First-principles data

According to PBEsol, orthorhombic CoCu5Pd3Pt in Pmm2, no. 25 has an atomic volume of 13 Å^3/atom.
At the r2SCAN level, wolframite-type InO4V in P2/c, no. 13 (+1.6% isotropic strain within the (001) plane) shows an atomic volume of 11 Å^3/atom. As measured, unstrained InO4V (Cmcm) has a volume of 13.53 Å³/atom (diffraction).
At the HSE06 level, orthorhombic AgGaS4Zn2 in Fmm2, no. 42 shows an atomic volume of 21 Å^3/atom.
According to r2SCAN, tetragonal Cl5Na2Ni in I4mm, no. 107 has an atomic volume of 26 Å^3/atom.
According to TPSS, Ga3Al2P4As in R3m (+1.5% biaxial strain in the (0001) plane) has an atomic volume of 22 Å^3/atom.
According to r2SCAN, tetragonal FeHf5Mo4 in P4/mmm, no. 123 has an atomic volume of 18 Å^3/atom.
According to rev-vdW-DF2, TeO2 in P42/mbc has an atomic volume of 16 Å^3/atom. Experiment gives TeO2 (P41212) a volume of 14.70 Å³/atom (diffraction).
At the MACE-MPA-0 (machine-learned potential) level, hexagonal Bi2PTa6 in P-62m, no. 189 shows an atomic volume of 18 Å^3/atom.
According to rev-vdW-DF2, monoclinic I2NbO in C2/m, no. 12 has an atomic volume of 27 Å^3/atom.
According to PBEsol, tetragonal AgCu in P4/mmm, no. 123 (under uniaxial strain of -2.25% in the [110] direction) has an atomic volume of 14 Å^3/atom.
At the MACE-MPA-0 (machine-learned potential) level, InGaSe3 in P63/mmc shows an atomic volume of 26 Å^3/atom.
According to PBEsol, rhombohedral Co2HfNiO6 in R3, no. 146 has an atomic volume of 10 Å^3/atom.